GaAlN2 in #31 was studied in DFT-PBEsol, where its lattice parameter along the a axis equals 3.146 Å, its lattice parameter b equals 5.447 Å, its lattice parameter c equals 5.093 Å, its density equals 4.745 g cm⁻³, its average distance from each atom to its closest neighbor equals 1.902 Å and its shortest N nearest-neighbour distance equals 1.886 Å.

Within DFT-PBE, Ti8Si7Ge in #10 is found to have a lattice parameter along the a axis of 4.240 Å, a lattice parameter b of 7.319 Å, a lattice parameter c of 7.642 Å, a density of 4.569 g cm⁻³, an average distance from each atom to its closest neighbor of 2.632 Å and a lattice angle β of the conventional cell of 91.77 degrees.

silicon dioxide (SiO2) in #152 was studied in DFT (LDA), where its lattice parameter along the a axis equals 4.877 Å, its lattice parameter c equals 5.382 Å, its density equals 2.699 g cm⁻³, its average distance from each atom to its closest neighbor equals 1.613 Å, its shortest Si nearest-neighbour distance equals 1.613 Å and its longest center-to-vertex distance in the Si coordination polyhedron equals 1.619 Å. In the lab, it shows a = 4.91, c = 5.371 Å (α-quartz, natural mineral, XRD Rietveld) and a density of 2.65 g/cm³ (β-quartz (low-temperature, trigonal), 298 K).

Within DFT-PBEsol, Ga2PAs in #31 (+1% isotropic strain within the (001) plane) is found to have a lattice parameter along the a axis of 3.964 Å, a lattice parameter b of 7.931 Å, a lattice parameter c of 5.483 Å, a density of 4.726 g cm⁻³, an average distance from each atom to its closest neighbor of 2.383 Å and a shortest As nearest-neighbour distance of 2.439 Å.

Within DFT-PBE, Fe3Al3S4O4 in #160 is found to have a lattice parameter along the a axis of 6.241 Å, a lattice parameter c of 16.71 Å, a density of 3.895 g cm⁻³ and an average distance from each atom to its closest neighbor of 2.047 Å.

Within DFT-PBEsol, ThGa2 in #191 is found to have a lattice parameter along the a axis of 4.220 Å, a lattice parameter c of 4.192 Å, a density of 9.542 g cm⁻³, an average distance from each atom to its closest neighbor of 2.696 Å, a shortest Ga nearest-neighbour distance of 2.436 Å and a longest center-to-vertex distance in the Ga coordination polyhedron of 2.436 Å. As measured, it has a = 4.249, c = 4.253 Å (diffraction).

MoSiC2 in P3m1 (+1.6% biaxial strain in the (0001) plane) was studied in DFT-PBE, where its lattice parameter along the a axis equals 3.168 Å, its lattice parameter c equals 5.526 Å, its density equals 5.118 g cm⁻³, its average distance from each atom to its closest neighbor equals 1.953 Å, its shortest C nearest-neighbour distance equals 1.914 Å and its longest center-to-vertex distance in the C coordination polyhedron equals 2.115 Å.

CoAgCu in #44 (at p = 6 GPa) was studied in DFT-PBEsol, where its lattice parameter along the a axis equals 2.600 Å, its lattice parameter b equals 3.551 Å, its lattice parameter c equals 8.098 Å, its density equals 10.23 g cm⁻³, its average distance from each atom to its closest neighbor equals 2.535 Å and its shortest Ag nearest-neighbour distance equals 2.600 Å.

Within PBE+U, Ba4Ni6MoO16 in Fmm2 is found to have a lattice parameter along the a axis of 14.12 Å, a lattice parameter b of 14.12 Å and a lattice parameter c of 9.997 Å.

Sn in Pm-3m (at 4 GPa) was studied in DFT-PBEsol, where its lattice parameter along the a axis equals 2.965 Å, its density equals 7.564 g cm⁻³, its average distance from each atom to its closest neighbor equals 2.965 Å, its shortest Sn nearest-neighbour distance equals 2.965 Å, its longest center-to-vertex distance in the Sn coordination polyhedron equals 2.965 Å and its relative change in volume ΔV/V0 equals -5.989 %. Experimentally, Sn (white tin, I41/amd) at ambient pressure has a density of 7.29 g/cm³ (288 K).

B2NP in #12 (at p = 1.5 GPa) was studied in PBE+D3(BJ), where its lattice parameter along the a axis equals 13.81 Å, its lattice parameter b equals 2.814 Å, its lattice parameter c equals 5.025 Å, its density equals 2.409 g cm⁻³, its average distance from each atom to its closest neighbor equals 1.555 Å and its shortest N nearest-neighbour distance equals 1.451 Å.

Rb5PI2 in P4/mmm (at 0.5 GPa) was studied in PBE+D3(BJ), where its lattice parameter along the a axis equals 5.948 Å, its lattice parameter c equals 11.69 Å, its density equals 2.859 g cm⁻³, its average distance from each atom to its closest neighbor equals 3.496 Å, its shortest P nearest-neighbour distance equals 3.687 Å and its longest center-to-vertex distance in the P coordination polyhedron equals 3.687 Å.